r2SCAN meta-GGA predicts that CdZn2Al2O6 [R3m, No. 160] has a hole effective mass mh* harmonically averaged over directions of 1.455 m₀.
GFN1-xTB (tight binding) predicts that SnSi2 [Cm, No. 8] has a mean atomic volume of 25 Å3/atom.
HSE06 hybrid DFT predicts that CdFe2O4 [I41/amd] (+4.5% shear strain between [110] and [001]) has a calculated lowest direct bandgap of 2.982 eV and a largest on-site spin moment of 4.214 Bohr magnetons. In experiments on CdFe2O4 (alloy, Fd-3m), the smallest direct gap is 2.1 eV (film, 130 nm, optical absorption).
PBE+D3(BJ) predicts that Zr3S2Se4 [C2/m, No. 12] has a bulk modulus of 37 GPa.
PET-OMat-S (machine-learned potential) predicts that BiFeO2S [P4mm] (+4.5% uniaxial strain along [110], other dimensions held) has a ΔE vs. the undeformed cell of 19.67 meV per atom and a uniaxial stress σ (positive in tension) of 7.823 GPa.
r2SCAN meta-GGA predicts that half-Heusler GdNiSb (remark: without LO-TO splitting) has an ω_max(Γ) of 164 cm⁻¹.
GGA-PBE gives Hf4ZrN5 [R-3m] a density of states within about 0.2 eV of the Fermi energy of 0.329 states/eV per atom.
GGA-PBEsol predicts that CoPt2Ni [I-4m2, No. 119] has a mean atomic volume of 13 Å3/atom.
GGA-PBE predicts that a 2D sheet of Ti2Te3S (strained +1.5% along both in-plane axes) has a vacuum work function of 5.1 eV.
GGA-PBEsol gives Ni2LiAg3H4 [Amm2, No. 38] a mean atomic volume of 10 Å3/atom.
PET-MAD-S 1.6 (machine-learned potential) predicts that VTaCSi [R3m] (-2% uniaxial strain along [0001]) has a mean atomic volume of 13 Å3/atom.
GGA-PBEsol gives hcp potassium (remark: doubtful) a mean atomic volume of 69 Å3/atom. In experiments on K (Im-3m), the volume is 75.62 Å³/atom (diffraction).